DFT results

Formula & Space group & System & experiment & Method & Remark & Result \\
\hline
V2Ru & - & (0001) film, about 13 Å thick ({111} on the underlying cubic axes), with Nb for the outermost V & - & HSE06 & - & work function 3.45 eV \\
(111)-oriented MgPt$_3$ surface & Pm$\bar{3}$m & 6.8 Å film & - & r²SCAN & - & density of states within about 0.2 eV of the Fermi level 0.991 states/eV per atom \\
(001)-oriented La$_2$NiS surface & Cmcm & 4.1 Å film & - & PBEsol & - & surface energy 1.09 J/m² \\
NaGeBiTe3 & P3m1 & (11-20) surface, 4.3 Å film & - & PBEsol & - & electron affinity 3.36 eV \\
(001)-oriented Ir$_2$Rh surface & I4$_1$/amd & 17.2 Å film & - & r²SCAN & - & work function 5.38 eV \\
Nb$_2$Cr$_3$C$_2$ & C2/m & - & - & PET-OMat-S (machine-learned potential) & - & elastic Debye temperature 570.1 K \\
(11$\bar{2}$0)-oriented TiVN surface & P3m1 & 5.8 Å film & - & r²SCAN & doubtful & magnetic moment 0.32 μB per atom \\
2H-WTe$_2$ & - & - & WTe2 (6-layer polytype, Pmn21): band gap = 0.03 eV (film, doped, 2 layers, 10 K, ARPES) & PBE0@PBE & - & calculated band gap 1.88 eV \\
In$_3$Ga$_4$As$_2$Sb$_5$ & P1 & Ge-for-As substitution ($\mathrm{Ge_{As}}$) (next to 3 Ga and 1 In), 1 in 4 & - & r²SCAN & doubtful & substitution energy 0.87 eV \\
Fe$_6$Pt$_3$PdNi$_2$ & P4/mmm & - & - & PET-OMat-S (machine-learned potential) & - & shear modulus (Hill average) 95.22 GPa; Young's modulus (Hill average) 201.6 GPa; elastic constant C11 239.7 GPa; elastic constant C12 -62.17 GPa; elastic constant C13 40.25 GPa; elastic constant C33 172.6 GPa \\
HgBr$_2$ & P$\bar{3}$m1 & neutral interstitial Br ($\mathrm{Br_{i}}$), 27-atom cell & undoped HgBr2 (Cmc21): band gap = 3.3 eV & HSE06+D3(BJ) & - & calculated widest gap near the Fermi level 0.831 eV; calculated gap between filled and empty levels 0.000 eV \\
(001)-oriented LaNiAu$_2$ surface & Cmcm & 15.0 Å film & - & HSE06 & doubtful: it includes the strain energy of another functional's geometry & surface energy 1.13 J/m² \\
TaWMoSe$_6$ & Cm & 2D slab, 2 layers & - & r2SCAN+D3(BJ) & - & mean distance to the nearest neighbour 2.538 Å; height between the outermost atoms 9.768 Å; mean spacing of the layers 6.406 Å \\
Cd2Cu3Si & P63/mmc & - & - & MACE-MPA-0 (machine-learned potential) & - & elastic constant C44 39.05 GPa; highest zone-centre vibration of the computed cell 345.1 cm⁻¹; Poisson's ratio (Hill average) 0.316; longitudinal speed of sound in a polycrystal 4.366 km/s; transverse speed of sound in a polycrystal 2.264 km/s; elastic Debye temperature 305.7 K \\
CaAu$_2$GaAl & P4/nmm & neutral missing Ga atom ($\mathrm{V_{Ga}}$), 30-atom cell, from the pure elements & - & PBEsol & doubtful & formation energy 1.39 eV \\
CuSe2Cl & P21/c & sheet, 1 layer & bulk CuSe2Cl (P21/c): optical gap = 1.6 eV (single crystal, 298 K, spectral reflectance) & HSE06+D3(BJ) & - & calculated smallest direct gap 2.035 eV; hole mass (harmonic mean over directions) 0.758 m_e \\
ordered TaW$_{0.5}$Mo$_{0.5}$ & F$\bar{4}$3m & Ag-for-Mo substitution ($\mathrm{Ag_{Mo}}$), 1 in 8 & - & OFR2 & doubtful: it includes the strain energy of another functional's geometry & substitution energy 2.16 eV \\
A15 Nb3Pt & Pm-3n & Li substituting for Nb, 1 in 24 & - & HSE06 & - & density of states within about 0.4 eV of the Fermi level 0.711 states/eV per atom \\
InGa$_3$Al$_3$As$_7$ & R3m & - & - & r²SCAN & - & lattice constant a 4.054 Å; lattice constant c 69.65 Å \\
(010)-oriented CaAg$_2$GeF$_8$ surface & Cmmm & 3.8 Å film & - & r²SCAN & - & calculated smallest direct gap 2.814 eV \\
La$_2$PbTiO$_6$ & R3 & Cu-for-Pb substitution ($\mathrm{Cu_{Pb}}$), 1 in 4 & - & r²SCAN & doubtful: the run may have ended in a false, metastable or unconverged electronic or spin state & calculated widest gap near the Fermi level 2.575 eV; calculated gap between filled and empty levels 0.000 eV \\
IrPt2Ni9 & P4/mmm & Au substituting for Ir, 1 in 4 & - & PBEsol & - & density of states within about 0.4 eV of the Fermi level 1.546 states/eV per atom; spin polarisation near the Fermi level -39.06 %; largest spin moment on one atom 0.661 μB \\
La$_2$Pd$_3$AgP$_4$ & P$\bar{4}$m2 & neutral Pd-on-Ag antisite defect ($\mathrm{Pd_{Ag}}$), 40-atom cell, from the pure elements & - & optB88-vdW & doubtful: it includes the strain energy of another functional's geometry & formation energy -1.17 eV \\
ScAl2N3 & P-6m2 & neutral Al vacancy (site 3 of 3), 48-atom cell, from the pure elements & - & SevenNet-0 (machine-learned potential) & - & formation energy 5.15 eV \\